Calculated properties

1. WNbMo2 (P2/m, no. 10): PBEsol bulk elastic modulus 266 GPa
2. Al2GaN3 (P-3m1): PET-OMat-S+D3(BJ) (machine-learned potential) V/N 8.6 Å^3/atom
3. L12 LuPt3: r2SCAN V/N 16.7 Å^3/atom [lab value: volume 16.33 Å³/atom (diffraction)]
4. zinc-blende GaAs (F-43m): PBEsol bulk elastic modulus 69 GPa [lab value: bulk modulus 75.5 GPa]
5. ordered Hf0.25Ti0.75H2 (I4/mmm, no. 139): PET-OMAD-S (machine-learned potential) (remark: doubtful: it relaxed to a cell whose proportions differ from the given one's by over 8%) ΔE_f -0.59 eV atom⁻¹
6. gallium antimonide, pressurized to 2 GPa: PBEsol V/N 27.5 Å^3/atom
7. AlBP2 (P3m1, no. 156), +3% [1-100] uniaxial strain, lateral dimensions fixed: PBE E_strain 8.173 meV/atom, σ (uniaxial, tension positive) 5.295 GPa
8. 2H-germanium, pressurized to 1.5 GPa: PBEsol relative volume change -2.187 %
9. ordered ScAs0.25P0.75 (Pm-3m, no. 221): PBEsol speed of sound (shear waves, polycrystal) 4.056 km s⁻¹, θ_D from elastic constants 506.2 K
10. ScInGaN3 (P3m1), +1.5% biaxial strain in the (0001) plane: HSE06 calculated band-gap energy 2.69 eV
11. T2-MgAl2C2, +2% [11-20] uniaxial strain, lateral dimensions fixed: PET-OMat-S (machine-learned potential) E_strain 4.404 meV/atom, σ (uniaxial, tension positive) 6.034 GPa
12. ZnTe (F-43m), -3.6% biaxial strain in the (001) plane: revPBE+D3(BJ) m_e* 0.10 m_e [lab value: unstrained ZnTe (F-43m): electron mass 0.13 m_e]
13. Cr3Si-type Nb3Sb, -3.6% [001] uniaxial strain, lateral dimensions fixed: vdW-DF2 (remark: doubtful) DOS within ~0.2 eV of E_F 0.462 states/eV per atom
14. CdInGaTe4 (I-4, no. 82): PBEsol (remark: doubtful) direction-averaged optical dielectric constant 10.89, long-wavelength index of refraction (isotropic average) 3.300
15. platinum, pressurized to 3 GPa: PBEsol lattice parameter along the a axis 3.905 Å, density 21.76 g/cm3, average nearest-neighbor distance ⟨d_NN⟩ 2.761 Å, shortest Pt–neighbor distance in the first coordination shell 2.761 Å, distance from Pt to its farthest first-shell neighbor 2.761 Å, relative volume change -1.010 % [lab value: Pt (fcc, Fm-3m) at ambient pressure: a = 3.924 Å, density 21.41 g/cm³ (293 K)]
16. B3 beryllium selenide, (001) in-plane biaxial strain of -0.75%: AM05 m_e* 0.34 m_e
17. Si2N (P42/mnm, no. 136): r2SCAN DOS within ~0.2 eV of E_F 0.242 states/eV per atom, intraband plasma frequency ω_p (isotropic average) 4.952 eV, ab-plane unscreened plasma frequency 4.016 eV, intraband plasma frequency ω_p (E ∥ c) 6.428 eV, ρ_0λ averaged over transport directions 18.91 10⁻¹⁶ Ω m², product of resistivity and electron mean free path in the ab plane 27.82 10⁻¹⁶ Ω m²
18. In2NP (P-4m2, no. 115): PBEsol V/N 20.0 Å^3/atom
19. Ti2FeRe (P4/mmm, no. 123): PBEsol bulk elastic modulus 224 GPa
20. TiMoSi (P3m1, no. 156): PET-OMat-S (machine-learned potential) ΔE_f -0.05 eV atom⁻¹
21. beryllium carbide (Fm-3m, no. 225): PBEsol bulk elastic modulus 207 GPa
22. beta-lithium aluminide (Fd-3m, no. 227): r2SCAN ρ(300 K) 39.3 μΩ·cm [lab value: resistivity 27 μΩ cm (295 K)]
23. ordered ZnTe0.5S0.5 (P-4m2, no. 115): PBEsol Hill-averaged shear modulus G_H 27.91 GPa, Hill-averaged Young's modulus 72.81 GPa, Γ-point frequency of the computational cell's topmost phonon branch 272.6 cm^-1, E_mix (ref. ZnTe and ZnS, both F-43m) 63.08 meV/atom, Poisson's ratio (Hill) 0.304, v_L (polycrystal) 4.384 km s⁻¹
24. CsRbO6Br2 (R3m): PBEsol+D3(BJ) m_e* 0.87 m_e
25. alpha-titanium (P63/mmc, no. 194): PBEsol θ_D from elastic constants 401.0 K [lab value: Debye temperature 420 K (hcp, determined near 4 K)]
26. AlB2-type vanadium diboride: LDA V/N 7.5 Å^3/atom [lab value: volume 7.82 Å³/atom (diffraction)]
27. Ti3W3Al2 (R32, no. 155): PBE DOS within ~0.2 eV of E_F 1.127 states/eV per atom
28. LiTlGe (F-43m): LDA V/N 21.2 Å^3/atom
29. Hf2Ge (I4/mcm), +2.4% biaxial strain in the (001) plane, other dimensions held: r2SCAN E_strain 22.68 meV/atom, half-trace of the in-plane stress tensor (compression negative) 7.540 GPa
30. ZrTaSi (Ima2, no. 46): MACE-MPA-0 (machine-learned potential) Hill-averaged shear modulus G_H 87.53 GPa, Hill-averaged Young's modulus 222.3 GPa, Poisson's ratio (Hill) 0.270, v_L (polycrystal) 5.446 km s⁻¹, speed of sound (shear waves, polycrystal) 3.057 km s⁻¹, θ_D from elastic constants 388.3 K
31. TaGeSi (I4mm, no. 107): r2SCAN DOS within ~0.2 eV of E_F 0.258 states/eV per atom, mean Fermi speed 8.292 10⁵ m/s
32. HfZrBSi (P4/mmm): MACE-MPA-0 (machine-learned potential) ΔE_f -0.37 eV atom⁻¹